1. F$_{6}$SiZn$_{2}$ (space group Pa-3, No. 205): DFT-r2SCAN scattering efficiency of the strongest Raman line above 50 cm⁻¹ 69.9 10⁻⁹ per cm and steradian, scattering efficiency of all the Raman lines above 50 cm⁻¹, longitudinal ones aside 189.1 10⁻⁹ per cm and steradian, share of the strongest Raman line in the spectrum's area 37 %, highest vibration at Γ, without the longitudinal shift 747 cm⁻¹
2. Nb$_{2}$CH (space group P3m1, No. 156): DFT-r2SCAN net magnetic moment 0.00 μB per atom
3. dibarium trisilicate (space group P2$_{1}$, No. 4): DFT-r2SCAN formation energy -3.20 eV per atom [lab value: Ba2Si3O8 (P21/c): formation enthalpy -4194 kJ/mol, or -3.344 eV/atom (298 K, calorimetry)]
4. AsP$_{5}$Ru$_{6}$Ti$_{6}$ (space group P-62m, No. 189), spin-orbit: if heavy: anisotropic Eliashberg theory in r²SCAN superconducting temperature by anisotropic Eliashberg theory in r2SCAN, with any correction for spin-orbit coupling 29.1 K
5. thallium strontium telluride Tl$_{2}$SrTe$_{2}$ (space group P-3m1, No. 164): DFT-HSE06 computed least direct gap 1.90 eV, computed band gap with spin-orbit coupling 1.18 eV
6. scandium indium selenide ScInSe$_{2}$ (space group R-3m, No. 166), temperature: 600, bands: hse06, doping: 19: Boltzmann transport with scattering in proportion to the density of states (r²SCAN's bands fitted to HSE06's, with spin-orbit coupling) Seebeck coefficient with 10¹⁹ electrons per cm³ at 600 K, with scattering in proportion to the density of states -244 μV/K, Seebeck coefficient with 10¹⁹ holes per cm³ at 600 K, with scattering in proportion to the density of states 164 μV/K
7. SbSeY (space group P4/nmm, No. 129): DFT-r2SCAN net magnetic moment 0.00 μB per atom
8. lanthanum molybdenum oxide La$_{2}$MoO$_{6}$ (space group I4$_{1}$/acd, No. 142): DFT-r2SCAN bulk modulus 104 GPa
9. CNReZr$_{2}$ (space group P4/nmm, No. 129): DFT-PBEsol net magnetic moment 0.00 μB per atom
10. intermetallic V$_{6}$CoGa (space group Pm-3, No. 200): PBEsol with the coupling to phonons Sommerfeld coefficient γ 50.96 mJ/(mol K²)
11. BeSiN2 (space group P-4m2), temperature: 300, grain: 20: Boltzmann equation in r²SCAN mean lattice thermal conductivity at 300 K by the Boltzmann equation in r2SCAN 274.33 W/(m K), lattice thermal conductivity in its worst direction at 300 K by the Boltzmann equation in r2SCAN 173.52 W/(m K), ratio of the best direction's lattice thermal conductivity to the worst's at 300 K by the Boltzmann equation in r2SCAN 1.87, mean width of the phonons, as a share of their frequency, at 300 K by the Boltzmann equation in r2SCAN 0.13 %, share of the lattice thermal conductivity that is tunnelling between modes at 300 K by the Boltzmann equation in r2SCAN 0.02 %, mean lattice thermal conductivity in r2SCAN at 300 K in grains of 20 nm 38.3 W/(m K)
12. niobium vanadium oxide Nb$_{2}$VO$_{4}$ (space group Pnnm, No. 58): r²SCAN+U density 6.20 g/cm³